DFT results

YbRh2Si2 (space group I4/mmm, tetragonal), neutral rhodium vacancy defect, 25-atom simulation cell by MS2 (remark: doubtful) => density of states N(E) averaged over approximately EF ± 0.4 eV 0.386 states/eV per atom
MgLa2TiO6 (space group P2_1/c, monoclinic) by GGA-PBEsol => unit-cell edge length a 5.525 Å, b-axis lattice constant 5.574 Å, cell parameter along the c axis 9.569 Å [experiment: a = 5.564 Å (powder XRD, on the paper's own axes)]
La2Au6Al (space group P-3m1, trigonal), (11-20)-oriented surface, thickness t = 12.5 Å by HSE12 (remark: doubtful: it includes the strain energy of another functional's geometry) => specific surface energy 0.88 J m⁻²
CaInCl3 (space group Cmcm, orthorhombic), mercury-for-indium substitution, sublattice concentration 1/6 by DD-RSH-CAM => computed widest gap in the density of states around EF 2.574 eV, computed ε(lowest unoccupied) − ε(highest occupied) 2.448 eV, net magnetic moment of the simulation cell (spin only) 1 μB, largest local magnetic moment (spin contribution) 0.507 μB
Zr3AlC2 MAX phase (space group P63/mmc), Sb substituting for Zr (6-fold site), 1 in 18 by r²SCAN => substitution energy E_sub 7.23 eV
Mo2STe3 (space group P-6m2, hexagonal), iron-for-molybdenum substitution (site 1 of 3), sublattice concentration 1/12 by rVV10 => largest local magnetic moment (spin contribution) 1.570 μB
Fe2IrRh6 (space group C2/m, monoclinic) by r²SCAN => atomic volume 13.5 Å³ per atom
MnCo3 (space group I4/mmm) by GGA-PBEsol (remark: doubtful) => formation energy per atom 0.02 eV atom⁻¹